Computed values

ScAlN2 in P-6m2 was studied in GGA-PBE (remark: doubtful; without LO-TO splitting), where its highest phonon wavenumber at q = 0 (without LO–TO splitting) equals 650 cm-1.
Within AM05+SOC, MoRu2Al in Fm-3m is found to have an average DOS within approximately ±0.2 eV of the Fermi level of 0.898 states/eV per atom and a mean carrier speed at the Fermi energy of 2.513 10⁵ m/s.
RuCu₂Al in Fm3̄m (lattice fixed to that of ZrCu₂Al) was studied in GGA-PBEsol, where its average DOS within approximately ±0.2 eV of the Fermi level equals 0.713 states/eV per atom, its mean carrier speed at the Fermi energy equals 3.313 10⁵ m/s, its direction-averaged Drude plasma frequency equals 4.295 eV and its directionally averaged resistivity–mean free path product equals 10.94 10⁻¹⁶ Ω m².
Experimentally, HfN (Fm-3m) has a bulk modulus of 260 GPa. Within optB88-vdW, B1 hafnium nitride is found to have a B0 of 276 GPa.
As measured, C (Fd-3m) has a band gap of 5.48 eV (diamond, 298 K). Within GW (G₀W₀@PBE), cubic diamond (carbon) is found to have a calculated band gap of 5.5 eV.
La₂PdCuSb₄ in P4̄m2 (shear strain of +4.5% between the [110] and [001] directions) was studied in GGA-PBEsol, where its mean nearest-neighbor separation equals 2.887 angstrom, its smallest first-neighbour distance of palladium equals 2.660 angstrom and its longest center-to-vertex distance in the Pd coordination polyhedron equals 2.672 angstrom.
As measured, InCu2 (η, P63/mmc) has a formation enthalpy of -24 kJ/mol. Within GGA-PBE, InCu₂ in P3̄m1 is found to have an enthalpy of formation of 0.2 eV/atom.
Within r²SCAN, Au₃Cd in Fm3̄m (remark: without LO-TO splitting) is found to have a highest phonon wavenumber at q = 0 (without LO–TO splitting) of 127 cm-1.
Within GGA-PBE, Y₂InN₃ in I4/mmm is found to have an orientationally averaged effective hole mass (harmonic average) of 0.370 m_0.
TiNbN₂ in P4/mmm (-1.6% equibiaxial strain in (001)) was studied in PET-OMAD-S (machine-learned potential), where its mean atomic volume equals 10 A^3/atom.
Within GGA-PBE, hexagonal close-packed thallium (remark: doubtful: the k-mesh, or the interpolation on it, may be too coarse; without LO-TO splitting) is found to have a highest phonon wavenumber at q = 0 (without LO–TO splitting) of 80 cm-1.
TaCrCN in R3m was studied in GGA-PBE, where its mean carrier speed at the Fermi energy equals 5.368 10⁵ m/s and its highest spin moment of any atom equals 2.307 μB.